Calculated properties

Cu2CdGeTe4 (#82), -0.75% biaxial strain in the (110) plane / PBE / ΔE vs. the undeformed cell: 0.803 meV/atom / mean in-plane normal stress in the tension-positive convention: -0.586 GPa
InSbTeSe (#46), on the lattice of InGaTeSe / LDA / calculated band gap: 0.0 eV
PtNi7Ge2Si6 (#6), +1.2% biaxial strain in the (010) plane / PBEsol / length of lattice vector a: 5.286 Å / cell parameter along the b axis: 3.335 Å / lattice parameter c: 11.50 Å / D_calc: 7.534 g/cc / mean distance to the closest neighbouring atom: 2.304 Å / smallest first-neighbour distance of silicon: 2.241 Å
CuAuRe2O8 (#82) / PBEsol / ΔEf: -1.1 eV/atom
ZrVWC2 (#160), -1.2% biaxial strain in the (0001) plane / PBEsol / near-Fermi-level density of states (DOS, window half-width ≈ 0.2 eV): 0.363 states/eV per atom / ΔE vs. the undeformed cell: 4.650 meV/atom / mean in-plane normal stress in the tension-positive convention: -5.080 GPa
Ti3O5 (C2/m), -0.5% biaxial strain in the (100) plane / r2SCAN / length of lattice vector a: 9.800 Å / cell parameter along the b axis: 3.811 Å / lattice parameter c: 9.278 Å / D_calc: 4.286 g/cc / mean distance to the closest neighbouring atom: 1.935 Å / smallest first-neighbour distance of oxygen: 1.870 Å; vs experiment: Ti3O5 (C2/m): a = 9.75, c = 9.44 Å (on the paper's own axes); unstrained Ti3O5 (monoclinic, C2/m): density 4.24 g/cm³ (theoretical density)
Cs2Pb2I3Br3 (#25) / PBEsol / hole conductivity effective mass (directional harmonic mean): 0.142 m_e
BaSrRu2O6 (Amm2), +1% biaxial strain in the (010) plane, other dimensions held / LDA / near-Fermi-level density of states (DOS, window half-width ≈ 0.2 eV): 0.621 states/eV per atom
Al2NP (#115) / PET-MAD-S 1.6 (machine-learned potential) / ΔEf: -0.9 eV/atom
hexagonal Gd2O3 / PBE / ΔEf: -3.4 eV/atom; vs experiment: Gd2O3 (Ia-3): formation enthalpy -1820 kJ/mol
MgCd2ZnTe4 (Pm), at 6 GPa / r2SCAN / hole conductivity effective mass (directional harmonic mean): 0.291 m_e
Zr2S3Se, nanosheet / PET-MAD-S 1.6 (machine-learned potential) / ΔEf: -1.7 eV/atom
MnNbAs2 (#164) / PBE / ΔEf: -0.4 eV/atom
ErBi2O4Cl (#123) / MACE-MPA-0 (machine-learned potential) / volume per atom: 17 Å3/atom; vs experiment: volume 16.37 Å³/atom (diffraction)
Sc3V3Bi2 (#38), at 2 GPa / optB88-vdW (remark: doubtful) / near-Fermi-level density of states (DOS, window half-width ≈ 0.2 eV): 1.140 states/eV per atom
NiO (#166) / PBE+U / bulk modulus B: 191 GPa; vs experiment: bulk modulus 173.3 GPa (trigonal, single crystal, 296 K, adiabatic, Hill average, ultrasonic pulse)
FeMo2 (P-3m1), P-3m1 order with 67% unlike pairs / PET-OMat-S (machine-learned potential) / energy measured from that of the P-3m1 ordering with an unlike-pair fraction of 50%: 3.546 meV/atom
Ni6SbSe2 (#107) / PET-OMat-S (machine-learned potential) / ΔEf: -0.2 eV/atom
W2TaGeSi5 (#8) / WC / near-Fermi-level density of states (DOS, window half-width ≈ 0.2 eV): 0.257 states/eV per atom
Al3InN2As2 (#156), P3m1 order with 33% unlike pairs / PBE / near-Fermi-level density of states (DOS, window half-width ≈ 0.4 eV): 0.098 states/eV per atom / energy measured from that of the P3m1 ordering with an unlike-pair fraction of 22%: 0.000 meV/atom
BiVC2 (#186), -1.2% biaxial strain in the (0001) plane / LDA / calculated min. direct gap: 0.727 eV
YTaBr2Cl6 (#1), +1% uniaxial strain along [001] / LDA / electron band mass: 2.04 m_e
HgBeS2 (#123) / PBEsol / ΔEf: 0.0 eV/atom
BaSrTi2O6 (#6), +2.4% biaxial strain in the (100) plane, other dimensions held / rVV10 / hole conductivity effective mass (directional harmonic mean): 1.259 m_e